First-principles data

Q: What does DFT-r2SCAN give for BiTiSe₂ (space group P-6m2) (remark: doubtful)?
A: The density of states within about 0.2 eV of the Fermi energy is 0.318 states/eV per atom.

Task: estimate the r2SCAN+SOC result for TaHf₃CN₃ (space group Pm-3m).
Answer: density of states within about 0.2 eV of the Fermi energy 0.295 states/eV per atom

Q: What does B1WC give for Ba2GaBiO6 (space group Fm-3m)?
A: The theoretical energy gap is 0.55 eV.

Task: estimate the DFT-HSE06 result for Sn₂Pb₃S₃Se₂ (space group R3m) (remark: doubtful: the cells may differ in a second way, such as a distortion that only some of them made, so their differences needn't come from the stated change).
Answer: theoretical energy gap 0.33 eV

Task: estimate the r2SCAN+D3(BJ) result for Al4Se3S3 (space group Cm) (+0.5% uniaxial strain along [001]) (remark: without LO-TO splitting).
Answer: highest Γ-point phonon frequency 513 cm⁻¹

Q: What does WC give for K₂RbCsI₄ (space group P2/m)?
A: The theoretical Eg (direct) is 3.782 eV.

Task: estimate the r2SCAN+rVV10 result for Sc₂Te₃ (space group P-3m1).
Answer: volume per atom 30.8 Å^3/atom
Experiment gives Sc2Te3 (Fddd) a volume of 29.41 Å³/atom (298 K, diffraction).

Q: What does DFT-PBEsol give for HfSrF₆ (space group R-3m)?
A: The relative energy vs. the Fm-3m polymorph is 69.87 meV atom⁻¹.

Q: What does DFT-r2SCAN give for Ta2TiC3 (space group P4/nmm)?
A: The 300 K lattice-scattering resistivity in the basal plane is 22.11 micro-ohm cm, the 300 K lattice-scattering resistivity along c is 19.16 micro-ohm cm, the dimensionless electron–phonon coupling λel-ph is 0.760 and the electronic MFP λe (T = 300 K) is 4.540 nm.

Q: What does DFT (LDA) give for BiTlMgCl₆ (space group P312) (remark: doubtful)?
A: The CBM effective mass is 0.81 m0.

Q: What does DFT-r2SCAN give for PbSn₂Si₅ (space group P-42m) ([001] axis strained uniaxially by -1.5%)?
A: The strain-induced change in total energy is 1.478 meV atom⁻¹ and the applied uniaxial stress (σ > 0 for tension) is -1.185 GPa.

Q: What does DFT-HSE06 give for MoNi4 (space group I4/m) (+3% biaxial strain in the (001) plane)?
A: The density of states within about 0.2 eV of the Fermi energy is 0.557 states/eV per atom, the strain-induced change in total energy is 13.53 meV atom⁻¹ and the half-trace of the in-plane stress tensor (compression negative) is 6.250 GPa.

Q: What does evGW@r2SCAN give for RbAuICl (space group Cm) (on the lattice of KAuICl)?
A: The theoretical Eg (direct) is 6.987 eV.

Task: estimate the MS-PBEl result for Ga₂STe₂ (space group I4₁md).
Answer: hole eff. mass (directional harmonic avg.) 0.289 m0

Q: What does PET-MAD-S 1.6 (machine-learned potential) give for Y3Ga2InN6 (space group C2/m) (remark: without LO-TO splitting)?
A: The highest Γ-point phonon frequency is 670 cm⁻¹.

Q: What does CHGNet 0.3.0 (machine-learned potential) give for α-PbO2-type SnO₂ (+1.6% biaxial strain parallel to (001))?
A: The strain-induced change in total energy is 3.727 meV atom⁻¹ and the half-trace of the in-plane stress tensor (compression negative) is 2.891 GPa.